Simulation summary

Q: What does DFT (PBE) give for β1-NiZn?
A: The formation energy per atom is -0.25 eV/atom.

Task: estimate the PET-OMAD-S+D3(BJ) (machine-learned potential) result for PbHgSeTe (space group No. 186) (+2.4% biaxial strain parallel to (0001)).
Answer: volume 33.3 A^3/atom

Task: estimate the WC result for FeO (space group No. 225) (+2.4% biaxial strain parallel to (111)).
Answer: N(E) within ~0.2 eV of E$_{F}$ 0.654 states/eV per atom, average v$_{F}$ 2.908 10⁵ m/s, spin polarization P close to the Fermi level -99.07 %, largest atomic spin magnetic moment 3.417 μB, E(ε) − E(0) 6.370 meV atom⁻¹ and average in-plane stress (σ$_{xx}$ + σ$_{yy}$)/2 (tensile > 0) 4.393 GPa
In the lab, FeO (Fm-3m) shows an ordered moment of 4.03 μB (for Fe, for the composition Fe₀.₉₉O, at 8 K, by neutron diffraction, on a powder).

Q: What does DFT (PBEsol) give for CsAlF$_{4}$ (space group No. 119)?
A: The D$_{calc}$ is 3.409 g/cc.

Q: What does DFT (PBEsol) give for ScGaO$_{3}$ (space group No. 161) (uniaxial strain ∥ [0001]: -3%)?
A: The computed electronic band gap is 3.98 eV.

Task: estimate the PET-OMat-S (machine-learned potential) result for ThCr2Si2-type BaPd2As2 (space group I4/mmm).
Answer: formation energy per atom -0.74 eV/atom

Q: What does PET-MAD-S 1.6 (machine-learned potential) give for GaNbS$_{4}$ (space group No. 166) (remark: without LO-TO splitting)?
A: The highest-frequency Γ mode without LO–TO splitting is 385 1/cm.

Q: What does vdW-DF-cx give for Ge2InTaO6 (space group P4/mmm)?
A: The electron band mass is 0.28 m₀.

Task: estimate the PET-MAD-S 1.6 (machine-learned potential) result for Ru$_{7}$Rh$_{3}$ (space group No. 156) (+2% biaxial strain parallel to (10$\bar{1}$0)).
Answer: volume 13.9 A^3/atom

Task: estimate the SevenNet-l3i5 (machine-learned potential) result for Sn$_{2}$Ge$_{3}$Si$_{7}$ (space group No. 8).
Answer: formation energy per atom 0.09 eV/atom

Q: What does DFT (PBE) give for TaO$_{2}$F (space group No. 123) (uniaxial strain ∥ [001]: -2.4%)?
A: The volume is 15.2 A^3/atom.

Task: estimate the SevenNet-l3i5 (machine-learned potential) result for Pb$_{3}$ZrTi$_{2}$O$_{9}$ (space group No. 6) (remark: without LO-TO splitting).
Answer: highest-frequency Γ mode without LO–TO splitting 805 1/cm

Q: What does DFT (PBEsol) give for ordered ZrSi$_{0.5}$Ge$_{0.5}$ (space group No. 47)?
A: The D$_{calc}$ is 6.487 g/cc, the ⟨d$_{NN}$⟩ is 2.736 angstrom, the cell length a is 3.817 angstrom, the lattice parameter b is 3.921 angstrom, the lattice parameter c is 4.843 angstrom and the Zr-site bond length averaged over the 12 nearest neighbours is 2.978 angstrom.

Task: estimate the GFN1-xTB (tight binding) result for ordered Sn$_{0.0625}$Si$_{0.4375}$Ge$_{0.5}$ (space group No. 115).
Answer: lowest zone-center optical phonon frequency (negative if imaginary) 32.63 1/cm

Task: estimate the DFT (PBE) result for Hf$_{4}$ZrC$_{2}$N$_{3}$ (space group No. 44) (+3% biaxial strain parallel to (001)).
Answer: longest N bond length in the first coordination shell 2.363 angstrom and (001) out-of-plane strain -1.527 %

Q: What does PBE+D3(BJ) give for gamma-InSe (uniaxial strain ∥ [11$\bar{2}$0]: -2%)?
A: The computed smallest valence-to-conduction band gap at the same k-point is 0.408 eV.
Experimentally, unstrained InSe (rhombohedral, R3m) has a smallest direct gap of 1.35 eV.